First-principles data

According to MS-PBEl, InB$_{4}$N$_{5}$ [I$\bar{4}$] has a conduction-band effective mass of 0.61 m_0. At the PBEsol+DMFT level, Co$_{2}$NiSi$_{2}$ [P3m1] shows a maximum long-time d-shell magnetic moment in the paramagnetic phase of 1.255 Bohr magnetons, a max. d-shell μ$_{inst}$ of 1.707 Bohr magnetons and an effective mass enhancement of 2.741. At the PET-MAD-S 1.6 (machine-learned potential) level, Y$_{2}$Ga$_{2}$Si$_{2}$N [I4/mmm] shows a wavenumber of the lowest-lying optical phonon at the Brillouin zone centre (negative if imaginary) of 85.40 cm-1. According to HSE06 hybrid DFT, FeCo$_{3}$Pd [P2$_{1}$/m] has an average DOS within approximately ±0.2 eV of the Fermi level of 0.267 states/eV per atom, a degree of spin polarisation around E$_{F}$ of -28.19 % and a max. atomic spin moment m$_{s}$ of 3.420 Bohr magnetons. According to HSE06 hybrid DFT, Sc2InS [R-3m] (+3% uniaxial strain along [1-100]) has an average DOS within approximately ±0.2 eV of the Fermi level of 0.372 states/eV per atom, an avg. Fermi velocity v$_{F}$ of 4.853 10⁵ m/s, a strain energy per atom of 5.972 meV per atom and a uniaxial normal stress (compression negative) of 3.143 GPa. At the SevenNet-0 (machine-learned potential) level, Li$_{3}$UO$_{4}$ [I4/mmm] shows a cell volume per atom of 11 Å³ per atom. At the DFT (PBEsol) level, PdNi5 [P-62m] (on the lattice of MnNi5) shows a transverse acoustic velocity v$_{T}$ in polycrystalline form of 2.936 km/s and a θ$_{D}$^el of 447.0 K. At the optB86b-vdW level, NbVS$_{2}$Se$_{2}$ [P$\bar{3}$m1] (nonmagnetic calculation) shows an average DOS within approximately ±0.4 eV of the Fermi level of 0.634 states/eV per atom. At the vdW-DF-cx level, W$_{3}$Se$_{3}$S$_{2}$Te [Cm] shows a m$_{h}$* (harmonic average over directions) of 0.876 m_0. According to DD-RSH-CAM, Cs$_{4}$Ag$_{2}$PBi [Amm2] has a calculated minimum direct band gap of 1.667 eV and a median photon energy hν for optical transitions of 3.810 eV. At the DFT (PBEsol) level, Sr4CaSnS6 [C2/m] shows a cell volume per atom of 26 Å³ per atom. At the DFT-LDA level, B20 CrGe [P213] (-1.5% uniaxial strain along [111]) shows an average DOS within approximately ±0.2 eV of the Fermi level of 0.942 states/eV per atom, a degree of spin polarisation around E$_{F}$ of 33.29 % and a max. atomic spin moment m$_{s}$ of 0.886 Bohr magnetons. At the N12-SX level, tetragonal WO$_{3}$ [P4/nmm] (applied [001]–[100] shear of +2.25%) shows a calculated bandgap energy of 2.0 eV. In the lab, unstrained WO3 (phase not stated) shows a band gap of 2.7 eV (indirect, approximate). According to optPBE-vdW, CoRhH6 [R-3] (remark: doubtful) has a conduction-band effective mass of 1.16 m_0. At the rSCAN level, Sc$_{2}$TiN$_{3}$ [P$\bar{3}$m1] shows an average DOS within approximately ±0.2 eV of the Fermi level of 0.226 states/eV per atom. According to DFT (PBEsol), YZn$_{3}$Al$_{2}$ [Cmmm] (lattice parameters set to YCu$_{3}$Al$_{2}$ values) has an average DOS within approximately ±0.2 eV of the Fermi level of 0.416 states/eV per atom. According to r2SCAN meta-GGA, Au2CdSiSe4 [Pmn21] has a calculated minimum direct band gap of 1.512 eV. At the MACE-MPA-0 (machine-learned potential) level, CSe$_{2}$ [P4$_{2}$/mnm] (3 GPa, relaxed from the P41212 structure) (remark: doubtful: it includes the strain energy of another functional's geometry) shows a H − H(P42/mnm) of -7.77 meV per atom. At the HSEsol level, TlGaTe$_{2}$ [Ama2] (lattice parameters set to CsGaTe$_{2}$ values) shows a calculated bandgap energy of 1.5 eV. In experiments on unstrained TlGaTe2 (I4/mcm), the band gap is 0.84 eV (thermal gap from electrical transport). At the BLYP level, TiZnAl [P63/mmc] (+1% uniaxial strain along [1-100]) (remark: doubtful) shows an average DOS within approximately ±0.2 eV of the Fermi level of 0.524 states/eV per atom. According to GLLB-SC, MgCd6ZnS8 [P-42m] has a m$_{h}$* (harmonic average over directions) of 0.467 m_0. According to PET-OMat-S (machine-learned potential), Sn3Ge2Si7 [Cm] (+2.4% uniaxial strain along [001], other dimensions held) has a strain energy per atom of 4.282 meV per atom and a uniaxial normal stress (compression negative) of 2.361 GPa. At the r2SCAN meta-GGA level, SrMg$_{2}$F$_{6}$ [C2/m] shows an average distance from the Mg site to its 6 nearest neighbors of 1.985 Å. At the DFT (PBEsol) level, Ti2NbCu12 [I4/m] shows a cell volume per atom of 12 Å³ per atom.